Relaxed structures from a DFT study of Rh on Mg's site in MgAl2O4 (Fd-3m)

They can include metastable forms and reference structures, such as a clean host or a free molecule. Learned potentials proposed many of the starting structures, and made any amorphous part.

A periodic cell (Al24Mg11O48Rh, charge +1, atomic moments summing to 1.9 μB), relaxed in r2SCAN with forces of up to 0.15 eV/Å left:
84
Lattice="-8.0847 -4.0424 4.0424 -4.0424 4.0424 8.0847 -4.0424 8.0847 -4.0424" pbc="T T T"
Al -4.041 6.022 -2.044
O -5.949 6.166 -1.931
O -4.141 6.187 -0.144
O -5.94 7.98 -0.135
Al -2.103 2.04 0.015
O -9.889 3.827 -0.039
Al -7.996 4.013 0.005
Al -6.046 6.067 -0.018
O -3.966 1.91 0.121
O -6.134 4.155 0.107
O -7.959 5.937 0.099
Rh -11.115 5.046 0.823
Mg -7.058 1 1.036
Mg -7.059 9.094 1.004
O -3.951 0.111 1.915
O -10.21 1.882 1.902
O -2.157 1.909 1.917
O -7.941 4.154 1.905
O -6.148 5.96 1.893
Al -2.058 -0.005 2.008
Al -4.056 2.024 2.04
Al -6.039 4.051 2.032
Al -8.044 6.064 2.002
O -5.954 2.142 2.147
O -12.257 3.908 2.086
O -4.142 3.939 2.142
O -9.973 6.197 2.091
O -8.19 7.972 2.114
O -8.197 -0.124 2.15
Mg -9.103 3.048 3.003
Mg -5.029 7.059 3.023
Mg -5.048 -1.001 3.051
O -10.029 -0.091 3.927
O -5.938 3.95 3.948
O -8.203 6.161 3.905
O -9.999 7.96 3.907
O -8.296 -1.814 4.011
Al -6.065 2.043 4.049
O -4.152 2.139 3.952
Al -12.121 4.046 4.043
Al -4.037 4.038 4.047
Al -10.109 6.055 4.042
Al -8.085 8.065 4.024
Al -8.114 0.083 4.053
O -6.194 0.124 4.149
O -10.223 4.157 4.131
O -12.017 5.952 4.136
O -6.164 8.15 4.149
O -7.955 9.979 4.137
O -7.984 1.95 4.152
Mg -11.117 9.083 5.042
Mg -11.131 1.03 5.054
Mg -7.084 5.053 5.054
O -12.016 4.148 5.943
O -10.215 5.95 5.943
O -7.981 8.167 5.933
Al -6.066 0.037 6.048
O -7.982 0.14 5.954
O -6.179 1.93 5.955
O -3.907 4.164 6.01
Al -14.124 8.064 6.023
Al -8.091 2.042 6.072
Al -10.108 4.04 6.061
Al -12.113 6.051 6.058
Al -6.075 8.069 6.069
O -10.002 2.136 6.176
O -8.205 3.943 6.182
O -14.028 6.171 6.185
O -5.95 6.162 6.194
O -12.233 7.968 6.185
Mg -9.095 -1.012 7.051
Mg -5.063 3.027 7.089
Mg -9.098 7.062 7.063
O -8.202 2.132 7.986
O -10.007 3.922 7.985
O -12.203 6.138 7.967
Al -10.101 2.022 8.083
Al -8.104 4.041 8.091
Al -14.117 5.976 8.086
O -10.209 0.108 8.199
O -12.005 1.904 8.204
O -6.186 4.166 8.196
O -10.229 1.889 10.053
Al -12.14 2.03 10.071

A periodic cell (Al24Mg11O48Rh, charge +1, atomic moments summing to 3.8 μB), relaxed in r2SCAN with forces of up to 0.12 eV/Å left:
84
Lattice="-8.0847 -4.0424 4.0424 -4.0424 4.0424 8.0847 -4.0424 8.0847 -4.0424" pbc="T T T"
Al -4.051 6.002 -2.014
O -5.954 6.163 -1.913
O -9.963 3.885 -0.145
O -4.149 6.164 -0.112
O -5.948 7.969 -0.117
Al -2.066 2.028 -0.002
Al -8.038 4.029 -0.004
Al -6.058 6.058 -0.004
O -3.942 1.906 0.112
O -6.161 4.15 0.107
O -7.977 5.946 0.107
Mg -7.063 1.009 1.01
Rh -11.116 5.052 1.006
Mg -7.073 9.095 0.998
O -3.945 0.106 1.911
O -10.222 1.907 1.901
O -2.126 1.898 1.907
O -7.977 4.162 1.904
O -6.16 5.954 1.904
Al -2.068 -0.014 2.019
Al -4.048 2.02 2.023
Al -6.054 4.04 2.021
Al -8.038 6.073 2.017
O -8.194 -0.107 2.125
O -5.954 2.135 2.131
O -4.149 3.927 2.127
O -8.19 7.98 2.127
O -12.268 3.885 2.16
O -9.965 6.22 2.157
Mg -5.062 -1.012 3.033
Mg -9.1 3.039 3.024
Mg -5.044 7.065 3.027
O -8.224 -1.865 3.899
O -9.998 -0.107 3.928
O -4.152 2.131 3.929
O -5.948 3.941 3.926
O -8.198 6.168 3.924
O -9.995 7.98 3.932
Al -8.093 0.063 4.029
Al -6.06 2.036 4.037
Al -4.04 4.038 4.032
Al -8.085 8.075 4.038
Al -12.127 4.029 4.084
O -10.219 4.163 4.146
O -12.015 5.945 4.146
Al -10.104 6.074 4.084
O -6.18 0.115 4.157
O -7.973 1.936 4.15
O -6.173 8.168 4.15
O -7.965 9.992 4.156
Mg -11.114 1.008 5.059
Mg -7.072 5.048 5.05
Mg -11.123 9.094 5.05
O -7.966 0.115 5.942
O -6.173 1.936 5.95
O -7.971 8.168 5.949
O -12.014 4.15 5.961
O -3.925 4.157 5.954
O -10.219 5.952 5.962
Al -6.053 0.064 6.069
Al -8.087 2.037 6.064
Al -10.101 4.038 6.069
Al -12.127 6.059 6.064
Al -6.06 8.074 6.062
O -9.993 2.133 6.168
O -8.195 3.941 6.174
O -14.036 6.163 6.168
O -5.946 6.166 6.176
O -12.239 7.97 6.175
Mg -9.09 -1.012 7.061
Mg -5.047 3.039 7.076
Mg -9.095 7.064 7.077
O -8.193 2.131 7.972
O -9.997 3.928 7.974
O -12.233 6.165 7.974
Al -10.099 2.021 8.075
Al -8.092 4.038 8.082
Al -14.135 6.001 8.072
O -10.211 0.106 8.178
O -12.009 1.906 8.181
O -6.17 4.158 8.198
O -10.215 1.898 9.996
Al -10.103 -0.014 10.056
Al -12.124 2.028 10.057

A periodic cell (Al24Mg11O48Rh, charge +3), relaxed in r2SCAN with forces of up to 0.11 eV/Å left:
84
Lattice="-8.0847 -4.0424 4.0424 -4.0424 4.0424 8.0847 -4.0424 8.0847 -4.0424" pbc="T T T"
Al -4.028 5.952 -2.03
O -5.906 6.197 -1.938
O -4.114 6.21 -0.155
O -5.909 7.993 -0.149
Al -2.109 2.001 0.008
O -10.035 3.961 -0.045
Al -7.99 4.057 0.005
Al -6.034 6.076 -0.019
O -3.952 1.896 0.121
O -6.135 4.175 0.094
O -7.961 5.962 0.095
Mg -7.078 1.01 1.025
Rh -11.132 5.055 0.994
Mg -7.075 9.095 1
O -3.953 0.109 1.91
O -10.213 1.879 1.911
O -2.116 1.893 1.9
O -7.97 4.174 1.89
O -6.134 5.967 1.881
Al -2.107 0.002 2.009
Al -4.058 2.022 2.027
Al -6.032 4.045 2.017
Al -7.992 6.059 1.999
O -5.962 2.144 2.126
O -4.137 3.927 2.11
O -12.17 3.963 2.089
O -10.046 6.12 2.069
O -8.23 7.937 2.105
O -8.177 -0.156 2.163
Mg -5.066 -1 3.023
Mg -9.096 3.053 3.026
Mg -5.029 7.05 3.029
O -9.959 -0.156 3.945
O -4.151 2.132 3.929
O -5.941 3.959 3.917
O -8.238 6.143 3.886
O -10.019 7.937 3.893
O -8.149 -1.948 3.973
Al -8.078 0.107 4.044
Al -6.059 2.057 4.029
Al -4.038 4.034 4.014
Al -8.095 8.044 4.027
O -7.975 1.954 4.147
Al -12.118 4.058 4.132
Al -10.123 6.06 4.135
O -6.186 0.117 4.153
O -10.232 4.175 4.153
O -12.026 5.963 4.161
O -6.178 8.13 4.156
O -7.97 9.965 4.153
Mg -11.097 1.01 5.045
Mg -7.074 5.049 5.048
Mg -11.123 9.095 5.049
O -7.968 0.116 5.936
O -6.18 1.947 5.943
O -7.967 8.129 5.945
Al -6.077 0.099 6.045
O -12.028 4.175 5.987
O -3.916 4.151 5.962
O -10.243 5.967 5.991
Al -8.093 2.057 6.062
Al -10.106 4.044 6.091
Al -12.143 6.075 6.09
Al -6.05 8.038 6.072
O -9.995 2.144 6.16
O -8.205 3.959 6.182
O -5.912 6.134 6.209
O -14.062 6.197 6.216
O -12.272 7.992 6.214
Mg -9.099 -1 7.056
Mg -5.054 3.029 7.068
Mg -9.093 7.049 7.095
O -8.193 2.131 7.971
O -10.011 3.927 7.986
O -12.279 6.209 8.008
Al -10.096 2.022 8.063
Al -8.107 4.034 8.085
Al -14.154 5.954 8.096
O -10.212 0.109 8.168
O -12.001 1.896 8.17
O -6.159 4.152 8.206
Al -10.113 0.001 10.014
O -10.222 1.892 10.007
Al -12.114 2.001 10.012

A periodic cell (Al24Mg11O48Rh, charge -1, atomic moments summing to 1.9 μB), relaxed in r2SCAN with forces of up to 0.29 eV/Å left:
84
Lattice="-8.0847 -4.0424 4.0424 -4.0424 4.0424 8.0847 -4.0424 8.0847 -4.0424" pbc="T T T"
Al -4.063 6.07 -2.004
O -5.989 6.146 -1.89
O -9.832 3.849 -0.281
O -4.171 6.145 -0.071
Al -2.035 2.029 -0.004
Al -8.037 4.025 -0.033
Al -6.07 6.058 0.016
O -6.011 7.948 -0.049
O -3.952 1.906 0.112
O -6.154 4.141 0.116
O -7.959 5.936 0.119
Mg -7.052 1.005 1.007
Rh -11.102 4.919 0.989
Mg -7.095 9.109 1.011
O -3.976 0.092 1.93
O -10.225 1.928 1.895
O -2.172 1.903 1.915
O -7.961 4.148 1.903
O -6.171 5.942 1.929
Al -10.11 0.014 2.014
Al -4.058 2.014 2.024
Al -6.067 4.042 2.026
Al -8.083 6.07 2.029
Al -10.095 8.104 2.031
O -8.203 -0.082 2.101
Al -2.076 -0.016 2.061
O -5.956 2.134 2.134
O -4.16 3.929 2.132
O -8.173 8.005 2.145
O -9.923 6.267 2.21
O -12.395 3.87 2.278
Mg -9.119 3.061 3.004
Mg -5.059 7.076 3.033
Mg -5.102 -1.067 3.083
O -8.283 -1.818 3.855
O -10.028 -0.079 3.919
O -4.162 2.136 3.929
O -5.951 3.934 3.933
Al -8.096 0.019 4.031
Al -6.068 2.031 4.047
Al -4.034 4.038 4.032
Al -10.093 6.071 4.044
O -8.167 6.188 3.955
O -9.975 8.007 3.952
Al -8.079 8.1 4.044
O -7.981 1.938 4.143
Al -12.153 4.03 4.078
O -6.168 8.202 4.147
O -6.179 0.137 4.155
O -10.218 4.149 4.163
O -12.002 5.937 4.165
O -7.962 10.017 4.157
Mg -7.075 5.044 5.05
Mg -11.109 9.112 5.029
Mg -11.12 1.009 5.071
O -7.97 0.138 5.947
O -3.912 4.151 5.926
O -6.163 1.941 5.962
O -12.005 4.138 5.965
O -10.191 5.94 5.952
Al -14.101 8.063 6
O -7.975 8.206 5.953
Al -8.078 2.031 6.057
Al -10.097 4.039 6.057
O -14.008 6.139 6.128
Al -12.103 6.054 6.051
O -5.979 6.185 6.147
O -12.167 7.946 6.109
O -9.99 2.133 6.169
O -8.191 3.933 6.173
Mg -9.039 -1.07 7.019
Mg -5.026 3.078 7.098
Mg -9.088 7.078 7.061
O -12.187 6.138 7.949
O -8.196 2.135 7.963
O -9.993 3.926 7.965
O -10.194 0.09 8.147
Al -10.1 2.013 8.067
Al -8.094 4.038 8.091
Al -14.121 6.06 8.055
O -12.012 1.905 8.176
O -6.2 4.152 8.21
O -10.209 1.9 9.957
Al -12.13 2.027 10.096

A periodic cell (Al24Mg11O48Rh, charge -3), relaxed in r2SCAN with forces of up to 0.35 eV/Å left:
84
Lattice="-8.0847 -4.0424 4.0424 -4.0424 4.0424 8.0847 -4.0424 8.0847 -4.0424" pbc="T T T"
Al -4.031 6.093 -2.001
Al -6.13 8.026 -1.985
O -5.979 6.118 -1.858
O -9.937 3.869 -0.191
O -4.143 6.148 -0.068
O -5.98 7.955 -0.071
Al -2.077 1.902 -0.004
Al -8.116 4.054 -0.006
Al -6.069 6.058 0.014
O -4.002 1.871 0.115
O -6.185 4.148 0.113
O -7.962 5.959 0.129
Mg -7.097 9.145 0.975
Mg -7.093 0.971 1.065
O -2.243 1.823 1.916
O -7.972 4.176 1.921
O -6.167 5.958 1.92
O -4.111 0.051 1.998
O -10.169 1.884 1.953
Al -4.106 1.953 2.022
Al -6.07 4.046 2.002
Al -8.075 6.103 2.032
Al -10.064 -0.026 2.059
O -5.995 2.16 2.126
O -4.164 3.919 2.056
Al -10.03 8.213 2.093
O -8.146 -0.22 2.192
O -12.313 3.87 2.186
O -9.886 6.314 2.236
O -8.109 8.043 2.191
Mg -9.094 3.062 3.029
Mg -5.051 7.088 3.025
Mg -5.331 -1.143 3.215
O -8.608 -2.816 3.514
O -4.138 2.157 3.863
O -5.936 3.978 3.888
Al -3.95 4.002 3.926
O -9.931 -0.221 3.976
Al -12.128 4.055 4.007
Al -10.089 6.103 4.048
O -8.161 6.208 3.961
O -9.931 8.042 4.013
Al -6.031 2.127 4.099
Al -8.04 8.124 4.082
Al -7.918 -0.084 4.204
O -7.946 1.969 4.177
O -10.202 4.175 4.151
O -11.992 5.959 4.161
O -6.126 8.224 4.174
O -7.938 10.025 4.185
O -6.001 0.345 4.266
Rh -7.276 -2.276 4.848
Mg -11.059 0.97 5.03
Mg -7.094 5.026 5.029
Mg -11.146 9.145 5.026
O -3.816 3.975 5.723
O -12.009 4.148 5.937
O -6.097 2.121 6.026
O -10.203 5.958 5.955
Al -14.107 8.025 5.992
O -7.949 8.224 5.996
O -7.856 0.344 6.122
Al -8.024 2.127 6.092
O -9.997 2.159 6.127
Al -10.121 4.046 6.053
O -13.981 6.118 6.143
Al -12.108 6.058 6.054
O -6.067 6.224 6.056
O -12.192 7.955 6.142
O -8.234 3.978 6.186
Mg -8.908 -1.144 6.792
Mg -9.098 7.088 7.071
Mg -4.92 3.302 7.203
O -10.123 0.051 8.013
Al -10.1 1.954 8.016
O -8.259 2.156 7.984
O -10.069 3.919 7.959
O -12.191 6.147 7.98
O -12.007 1.872 8.121
Al -14.124 6.092 8.091
Al -8.199 4.002 8.172
O -6.401 3.976 8.306
O -10.207 1.823 9.879
Al -12.126 1.902 10.046

A periodic cell (Al24Mg11O48Rh, charge -2, atomic moments summing to 1 μB), relaxed in r2SCAN with forces of up to 0.45 eV/Å left:
84
Lattice="-8.0847 -4.0424 4.0424 -4.0424 4.0424 8.0847 -4.0424 8.0847 -4.0424" pbc="T T T"
Al -4.027 6.092 -2.002
Al -6.113 8.032 -1.998
O -5.972 6.128 -1.866
O -9.955 3.881 -0.181
O -4.139 6.155 -0.079
O -5.972 7.964 -0.081
Al -2.1 1.894 -0.03
Al -8.117 4.059 -0.002
Al -6.064 6.062 0.011
O -4.002 1.872 0.108
O -6.184 4.152 0.113
O -7.963 5.966 0.131
Mg -7.083 9.139 0.983
Mg -7.099 0.967 1.053
O -2.216 1.836 1.895
O -7.973 4.18 1.921
O -6.159 5.957 1.918
O -4.075 0.058 1.975
O -10.167 1.879 1.955
Al -4.095 1.96 2.013
Al -6.074 4.039 1.999
Al -8.052 6.105 2.038
Al -10.07 -0.029 2.053
O -5.992 2.141 2.124
O -4.163 3.909 2.061
Al -10.016 8.246 2.107
O -8.137 -0.232 2.212
O -12.302 3.881 2.167
O -8.116 8.043 2.189
O -9.873 6.316 2.25
Mg -9.099 3.068 3.024
Mg -5.05 7.09 3.018
Mg -5.242 -1.112 3.147
O -8.551 -2.718 3.571
O -4.144 2.134 3.868
O -5.941 3.958 3.889
Al -3.976 3.996 3.937
O -9.91 -0.231 3.985
Al -12.124 4.059 4.004
O -8.158 6.214 3.965
O -9.933 8.043 4.006
Al -6.033 2.098 4.079
O -10.201 4.18 4.149
Al -10.085 6.105 4.071
Al -8.034 8.123 4.088
Al -7.972 -0.009 4.151
O -6.052 0.276 4.248
O -7.954 1.955 4.168
O -11.992 5.967 4.159
O -6.12 8.216 4.181
O -7.937 10.021 4.186
Rh -7.215 -2.251 4.907
Mg -11.07 0.967 5.023
Mg -7.099 5.017 5.024
Mg -11.139 9.139 5.04
O -3.851 3.998 5.744
O -12.01 4.152 5.938
O -6.108 2.082 6.015
Al -10.124 4.04 6.048
O -10.205 5.957 5.963
Al -14.12 8.032 6.009
O -7.941 8.216 6.003
O -7.875 0.276 6.07
O -9.998 2.141 6.13
Al -8.043 2.098 6.089
Al -12.112 6.062 6.058
O -6.055 6.204 6.067
O -12.204 7.964 6.15
O -8.234 3.958 6.182
O -13.989 6.128 6.151
Mg -8.975 -1.111 6.88
Mg -9.105 7.09 7.072
Mg -4.916 3.291 7.207
O -10.147 0.058 8.047
Al -10.109 1.96 8.027
O -8.254 2.134 7.979
O -10.062 3.909 7.959
O -12.201 6.155 7.983
O -12.015 1.872 8.121
Al -8.186 3.996 8.147
Al -14.125 6.091 8.096
O -6.379 3.999 8.272
O -10.228 1.836 9.907
Al -12.152 1.894 10.023

A periodic cell (Al24Mg11O48Rh, atomic moments summing to 2.8 μB), relaxed in r2SCAN with forces of up to 0.23 eV/Å left:
84
Lattice="-8.0847 -4.0424 4.0424 -4.0424 4.0424 8.0847 -4.0424 8.0847 -4.0424" pbc="T T T"
Al -4.055 6.035 -2.011
O -5.974 6.153 -1.9
O -9.923 3.861 -0.191
O -4.162 6.153 -0.091
O -5.974 7.96 -0.091
Al -2.048 2.03 -0.012
Al -8.053 4.027 -0.017
Al -6.068 6.056 0.004
O -3.943 1.907 0.111
O -6.165 4.144 0.112
O -7.979 5.943 0.117
Mg -7.06 1.008 1.004
Rh -11.113 5.045 1.009
Mg -7.078 9.1 1.004
O -3.949 0.102 1.915
O -10.222 1.915 1.901
O -2.138 1.901 1.906
O -7.974 4.156 1.904
O -6.166 5.948 1.915
Al -2.055 -0.016 2.035
Al -4.048 2.017 2.022
Al -6.062 4.039 2.021
Al -8.056 6.075 2.032
O -8.199 -0.093 2.108
O -5.954 2.132 2.13
O -4.153 3.927 2.129
O -8.176 7.995 2.139
O -12.312 3.863 2.199
O -9.927 6.248 2.196
Mg -5.069 -1.026 3.044
Mg -9.105 3.041 3.018
Mg -5.051 7.073 3.029
O -8.26 -1.844 3.862
O -10.014 -0.093 3.923
O -4.153 2.131 3.928
O -5.951 3.933 3.928
O -8.175 6.181 3.948
O -9.982 7.995 3.947
Al -8.095 0.03 4.027
Al -6.062 2.027 4.04
Al -4.039 4.038 4.034
Al -8.079 8.089 4.043
O -7.975 1.927 4.148
Al -12.138 4.028 4.069
O -10.218 4.155 4.149
O -12.006 5.943 4.145
Al -10.091 6.074 4.067
O -6.169 8.188 4.149
O -6.177 0.118 4.155
O -7.966 10.002 4.157
Mg -11.119 9.099 5.045
Mg -11.117 1.008 5.063
Mg -7.072 5.042 5.051
O -7.967 0.118 5.945
O -3.923 4.154 5.943
O -6.168 1.93 5.954
O -12.011 4.144 5.957
O -10.207 5.948 5.957
O -7.973 8.189 5.954
Al -6.049 0.035 6.073
Al -8.082 2.027 6.061
Al -10.102 4.039 6.06
Al -12.118 6.056 6.054
O -14.022 6.153 6.148
O -12.214 7.96 6.148
Al -6.063 8.088 6.058
O -9.992 2.132 6.169
O -8.195 3.932 6.173
O -5.969 6.179 6.154
Mg -9.078 -1.027 7.053
Mg -5.04 3.049 7.084
Mg -9.093 7.073 7.071
O -8.194 2.131 7.969
O -9.993 3.927 7.968
O -12.214 6.153 7.96
Al -10.101 2.017 8.076
Al -8.089 4.037 8.084
Al -14.134 6.033 8.067
O -10.208 0.102 8.172
O -12.012 1.907 8.179
O -6.18 4.155 8.201
O -10.216 1.902 9.985
Al -10.089 -0.015 10.066
Al -12.134 2.029 10.075

A periodic cell (Al24Mg11O48Rh, charge +2, atomic moments summing to 0.9 μB), relaxed in r2SCAN:
84
Lattice="-8.0847 -4.0424 4.0424 -4.0424 4.0424 8.0847 -4.0424 8.0847 -4.0424" pbc="T T T"
Al -4.031 5.958 -2.03
O -5.927 6.175 -1.932
O -4.132 6.177 -0.137
O -5.916 7.98 -0.147
Al -2.076 2.021 0.014
O -10.034 3.858 -0.037
Al -8.024 4.034 0.007
Al -6.047 6.061 -0.02
O -3.938 1.907 0.125
O -6.154 4.158 0.1
O -7.977 5.947 0.093
Mg -7.07 1.014 1.025
Rh -11.147 5.043 0.976
Mg -7.071 9.087 0.993
O -3.94 0.112 1.915
O -10.211 1.855 1.912
O -2.105 1.893 1.909
O -7.981 4.168 1.894
O -6.154 5.963 1.883
Al -2.075 -0.01 2.01
Al -4.046 2.027 2.031
Al -6.043 4.049 2.018
Al -8.032 6.062 1.993
O -8.182 -0.132 2.148
O -5.953 2.15 2.129
O -12.159 3.857 2.088
O -4.137 3.935 2.122
O -10.068 6.216 2.054
O -8.22 7.95 2.104
Mg -5.066 -0.993 3.035
Mg -9.111 3.044 3.011
Mg -5.033 7.048 3.024
O -9.975 -0.132 3.94
O -4.144 2.143 3.934
O -5.939 3.964 3.923
O -8.24 6.142 3.883
O -10.019 7.95 3.902
O -8.137 -1.829 3.985
Al -8.078 0.105 4.044
Al -6.058 2.062 4.035
Al -4.034 4.045 4.028
Al -8.099 8.044 4.023
O -6.177 0.153 4.144
O -7.976 1.966 4.146
Al -12.116 4.034 4.099
O -10.229 4.168 4.141
O -12.029 5.947 4.146
Al -10.13 6.063 4.092
O -7.975 9.945 4.148
O -6.181 8.126 4.151
Mg -7.075 5.062 5.047
Mg -11.097 1.014 5.053
Mg -11.129 9.087 5.052
O -7.978 0.152 5.945
O -6.175 1.954 5.947
O -7.972 8.126 5.942
Al -6.08 0.086 6.042
O -12.022 4.158 5.969
O -3.916 4.162 5.977
O -10.24 5.963 5.968
Al -8.087 2.062 6.064
Al -10.104 4.049 6.08
Al -12.143 6.061 6.076
Al -6.053 8.041 6.069
O -9.993 2.15 6.169
O -8.2 3.964 6.183
O -5.913 6.14 6.209
O -14.055 6.175 6.196
O -12.27 7.98 6.207
Mg -9.087 -0.993 7.057
Mg -5.043 3.025 7.079
Mg -9.099 7.048 7.09
O -8.188 2.143 7.978
O -10 3.935 7.986
O -12.26 6.177 7.991
Al -10.091 2.027 8.077
Al -8.093 4.045 8.088
Al -14.153 5.958 8.092
O -10.207 0.112 8.182
O -11.998 1.907 8.184
O -6.145 4.162 8.207
Al -10.113 -0.01 10.047
O -10.214 1.893 10.018
Al -12.109 2.021 10.046

A periodic cell (Al52Mg25O104Rh, charge +1, atomic moments summing to 1.9 μB), relaxed in r2SCAN:
182
Lattice="12.1271 4.0424 0 4.0424 0 12.1271 0 -12.1271 4.0424" pbc="T T T"
Mg 9.093 1.004 1.001
O 1.914 -2.154 1.907
O 9.998 -2.134 1.908
O 4.177 0.106 1.907
O 12.236 0.094 1.901
Al 2.025 -4.06 2.027
Al 8.086 -2.024 2.021
Al 6.086 -0.003 2.028
Al 12.125 1.982 2.006
O 3.935 -4.157 2.131
O 6.179 -1.912 2.131
O 7.986 -0.112 2.132
O 10.215 2.13 2.118
Mg 7.056 -5.043 3.026
Mg 3.036 -1.014 3.015
Mg 11.102 -1.002 3.027
O 6.167 -8.199 3.928
O 3.933 -5.952 3.932
O 2.132 -4.148 3.932
O 10.19 -4.126 3.929
O 7.976 -1.906 3.933
O 6.18 -0.104 3.932
O 12.023 2.141 3.91
Al 8.07 -8.085 4.035
Al 2.028 -6.049 4.042
O 11.924 -5.86 4.005
Al 4.045 -4.036 4.043
Al 6.065 -2.016 4.043
Al 8.09 0.003 4.043
Al 10.105 2.023 4.036
O 4.162 -10.235 4.145
O 1.896 -7.967 4.15
O 9.989 -7.956 4.148
Al 10.027 -6.038 4.054
Al 12.103 -3.963 4.054
O 4.153 -2.123 4.15
O 1.911 0.112 4.131
O 8.198 1.917 4.15
O 8.163 -6.168 4.154
O 5.951 -3.926 4.155
O 12.235 -2.099 4.154
O 10 0.119 4.152
Rh 1.012 -11.118 4.89
Mg 5.058 -7.068 5.048
Mg 5.051 1.012 5.043
Mg 13.141 1.021 5.049
Mg 9.08 -3.015 5.069
O 5.97 -10.217 5.944
O 8.179 -7.975 5.947
O 9.999 1.922 5.948
Al 4.082 -10.106 6.048
O 1.914 -6.158 5.951
O 9.972 -6.17 5.955
O 4.151 -3.924 5.955
O 12.234 -3.908 5.956
O 5.954 -2.124 5.955
O 8.198 0.117 5.953
O 2.156 -9.973 6.132
O 11.993 -8.221 6.133
Al 10.067 -8.086 6.051
Al 2.023 -8.047 6.052
Al 8.063 -6.061 6.075
Al 6.059 -4.036 6.068
Al 4.046 -2.016 6.061
Al 12.127 -1.996 6.074
Al 2.025 0 6.062
Al 10.109 0.011 6.066
O 3.934 -8.196 6.16
O 6.164 -5.95 6.178
O 7.968 -4.151 6.178
O 2.135 -1.902 6.174
O 10.217 -1.9 6.174
O 3.934 -0.102 6.173
O 12.02 -0.094 6.175
Mg 7.073 -9.097 7.075
Mg 3.037 -5.044 7.076
Mg 11.113 -5.05 7.063
Mg 7.079 -1.007 7.068
O 3.922 -10.004 7.95
O 2.126 -8.209 7.952
O 10.227 -8.19 7.953
O 7.968 -5.958 7.979
O 6.169 -4.152 7.98
O 3.937 -1.899 7.982
O 12.021 -1.902 7.975
O 10.216 -0.103 7.976
Al 2.018 -10.112 8.09
Al 4.042 -8.087 8.074
Al 12.133 -8.083 8.092
Al 6.057 -6.065 8.087
Al 8.082 -4.044 8.085
Al 10.108 -2.017 8.082
Al 4.039 -0.001 8.08
Al 12.13 0.009 8.086
Al 14.15 2.024 8.086
O 5.948 -7.982 8.19
O 4.145 -6.181 8.19
O 12.242 -6.18 8.173
O 9.995 -3.931 8.189
O 8.192 -2.126 8.198
O 5.953 0.114 8.199
O 14.043 0.116 8.193
O 12.242 1.919 8.195
Mg 9.095 -7.081 9.09
Mg 5.051 -3.032 9.098
Mg 13.139 -3.035 9.083
Mg 9.098 1.012 9.098
O 4.145 -7.987 9.985
O 12.242 -7.976 9.989
O 5.946 -6.185 9.994
O 14.04 -6.177 9.987
O 8.195 -3.937 9.992
O 10.001 -2.133 9.991
O 4.166 0.124 10.043
O 12.242 0.114 9.993
O 14.043 1.913 9.995
Al 8.086 -10.103 10.103
Al 6.058 -8.09 10.102
Al 4.037 -6.073 10.1
Al 12.126 -6.065 10.101
Al 10.11 -4.048 10.098
Al 8.099 -2.035 10.103
Al 6.079 -0.013 10.07
Al 14.15 -0.003 10.101
Al 12.132 2.024 10.101
O 6.17 -9.999 10.215
O 7.971 -8.197 10.216
O 10.219 -5.96 10.206
O 3.935 -4.16 10.213
O 12.023 -4.158 10.206
O 6.176 -1.905 10.229
O 14.255 -1.918 10.21
O 7.971 -0.112 10.229
O 10.22 2.13 10.213
Mg 3.028 -9.098 11.111
Mg 11.12 -9.093 11.117
Mg 7.082 -5.074 11.103
Mg 11.138 -1.023 11.104
Mg 15.147 3.021 11.128
O 7.968 -10 12.024
O 6.167 -8.204 12.023
O 14.266 -8.186 12.024
O 3.929 -5.969 12.012
O 12.022 -5.96 12.01
O 10.221 -4.161 12.008
O 8.002 -1.939 12.009
O 14.26 -0.115 12.012
O 12.025 2.136 12.012
Al 6.068 -10.102 12.121
Al 8.086 -8.085 12.126
Al 10.108 -6.069 12.121
Al 4.039 -4.064 12.117
Al 12.128 -4.049 12.121
Al 6.089 -2.102 12.133
Al 14.147 -2.028 12.121
O 6.268 -0.205 12.085
Al 8.166 -0.027 12.134
Al 10.123 2.021 12.117
O 4.154 -10.216 12.243
O 9.996 -7.979 12.234
O 8.196 -6.179 12.235
O 5.958 -3.966 12.233
O 14.042 -3.943 12.241
O 4.169 -2.143 12.229
O 12.242 -2.14 12.236
O 10.031 0.104 12.233
Mg 5.052 -7.075 13.14
Mg 13.136 -7.072 13.141
Mg 9.114 -3.05 13.144
O 8.195 -7.976 14.037
O 9.997 -6.176 14.033
O 12.234 -3.938 14.034
O 5.942 -10.229 14.086
Al 4.03 -10.092 14.114
Al 10.106 -8.086 14.142
Al 8.089 -6.065 14.146
Al 14.136 -4.034 14.147
O 3.931 -8.201 14.276
O 12.017 -8.191 14.258
O 6.174 -5.959 14.262
O 14.265 -5.953 14.275
Mg 7.088 -9.082 15.171
